Computed values

compound  space group  system  functional  remark  result  experiment
InAlSb2  P-4m2, tetragonal  -  GGA-PBE  -  elastic constant C33 64.66 GPa; elastic constant C44 30.68 GPa; Poisson's ratio (Hill average) 0.265; Vickers hardness (empirical estimate) 3.645 GPa; longitudinal speed of sound in a polycrystal 3.944 km/s; transverse speed of sound in a polycrystal 2.229 km/s  -
ZrMoCSi  R3m  -  PET-OMat-S (machine-learned potential)  -  formation energy -0.4 eV per atom  -
β-Si3N4  P63/m, hexagonal  -1.6% [0001] uniaxial strain  HSE06@PBE  -  calculated band gap 5.9 eV  unstrained Si3N4 (γ, spinel, Fd-3m): band gap = 5.05 eV
tetragonal HfO2  -  -  r2SCAN+SOC  -  volume 11 Å³ per atom  HfO2 (P21/c): volume = 11.53 Å³/atom (diffraction)
Zr2SiC3  Cm, monoclinic  -  PET-OMat-S (machine-learned potential)  -  lowest optical phonon at the zone centre (negative if imaginary) 165.7 cm⁻¹  -
WSSe  P-6m2, hexagonal  (0001)-plane biaxial strain: +3%  PET-OMat-S+D3(BJ) (machine-learned potential)  -  volume 20 Å³ per atom  -
Sc4Mn7Al  P-3m1, trigonal  -1% [11-20] uniaxial strain  r2SCAN meta-GGA  -  mean transverse strain 0.354 %  -
Ti2Si3C5  R3m, rhombohedral  constrained to the Sn2Si3C5 lattice  rev-vdW-DF2  -  density of states within about 0.2 eV of the Fermi level 0.412 states/eV per atom  -
SiGe11  P3m1, trigonal  +1.5% [11-20] uniaxial strain  r2SCAN meta-GGA  -  calculated band gap 0.0 eV  -
defect chalcopyrite HgGa2S4  I-4, tetragonal  +2% [001] uniaxial strain  GW (G₀W₀@PBE)  -  calculated band gap 2.7 eV  unstrained HgGa2S4 (I-4): band gap = 2.79 eV
In5AlSb6  Cm  +1.5% uniaxial strain along [010], other dimensions held  GGA-PBE  -  mean distance to the nearest neighbour 2.825 Å; shortest distance from Sb to its first shell of neighbours 2.726 Å; longest distance from Sb to its first shell of neighbours 2.916 Å  -
Ir2P  Fm-3m  -  GGA-PBE  -  formation energy -0.4 eV per atom  -
VSnS4  P-3m1, trigonal  +1% [1-100] uniaxial strain  PBE+D3(BJ)  -  density of states within about 0.2 eV of the Fermi level 0.325 states/eV per atom; spin polarisation near the Fermi level 89.54 %; largest spin moment on one atom 1.101 μB; energy relative to the unstrained cell 0.716 meV/atom; uniaxial stress, positive in tension 1.136 GPa  -
Ag6GeWS8  Pm  -  GGA-PBEsol  -  density 5.511 g/cm³; mean distance to the nearest neighbour 2.312 Å; lattice constant a 6.621 Å; lattice constant b 7.738 Å; lattice constant c 6.823 Å; β of the conventional cell 90.78 °  -
rocksalt CsBr  -  (001)-plane biaxial strain: -4.5%  PBE+D4  -  lowest optical phonon at the zone centre (negative if imaginary) 57.27 cm⁻¹  -
Mg10AlAs  Amm2  -  RPBE  -  density of states within about 0.4 eV of the Fermi level 0.379 states/eV per atom  -
CoPd2NiGe4  Pm, monoclinic  -  DFT-LDA  -  lowest optical phonon at the zone centre (negative if imaginary) 89.61 cm⁻¹  -
Ge3Sn  R3m, rhombohedral  +1.5% [11-20] uniaxial strain  GGA-PBE  -  density of states within about 0.2 eV of the Fermi level 0.079 states/eV per atom; energy relative to the unstrained cell 1.455 meV/atom; uniaxial stress, positive in tension 1.212 GPa  -
Pd4SiGe3  Pm, monoclinic  -  GGA-PBEsol  -  density 8.985 g/cm³; mean distance to the nearest neighbour 2.473 Å; lattice constant a 5.714 Å; lattice constant b 3.502 Å; lattice constant c 6.203 Å; β of the conventional cell 90.06 °  -
GeSe  -  free-standing 2D crystal  PET-OMAD-S (machine-learned potential)  without LO-TO splitting  highest zone-center phonon frequency 229 cm⁻¹  -
LiBiCl4  -  sheet  GGA-PBEsol  -  mean in-plane Young's modulus of the sheet 18.41 N/m  -
ScGa3N4  Pm-3m, cubic  -  GGA-PBE  without LO-TO splitting  highest zone-center phonon frequency 560 cm⁻¹  -
double perovskite Cs2AgInF6  Fm-3m, cubic  -  PW91  -  bulk modulus 41 GPa  -
half-Heusler TaFeSb  -  -  HSE06 hybrid DFT  -  calculated band gap 1.6 eV  band gap = 0.53 eV (room-temperature FTIR reflectance)
InGaAsBi  Pmm2, orthorhombic  -  WC  -  volume 30 Å³ per atom  -
ScGa2AlO6  R3  -  GGA-PBE  -  volume 10 Å³ per atom  -
MgZnCl4  C2/m, monoclinic  -  PBEsol+D3  -  formation energy -1.7 eV per atom  -
CeAu4Si2  Cmmm, orthorhombic  -  r2SCAN meta-GGA  -  net magnetic moment 0.1 μB per atom  -
w-BN  P63mc, hexagonal  -  vdW-DF-cx  -  bulk modulus 380 GPa  bulk modulus = 400 GPa (wurtzite, 300 K)
GdSmCo17  R3m, rhombohedral  -  PBE+U  4f levels left out  calculated gap between filled and empty bands at the mesh's k-points, which can be wider than the band gap (0 if under 0.1 eV) 0.00 eV  -
PbZn3S4  P3m1, trigonal  -  MACE-MPA-0 (machine-learned potential)  -  elastic constant C11 82.35 GPa; elastic constant C12 39.56 GPa; elastic constant C13 25.87 GPa; elastic constant C33 99.69 GPa; elastic constant C44 -56.77 GPa  -
CdHgZn3S5  R3m, rhombohedral  (11-20)-plane biaxial strain: -1.5%  Stillinger-Weber (force field)  -  volume 21 Å³ per atom  -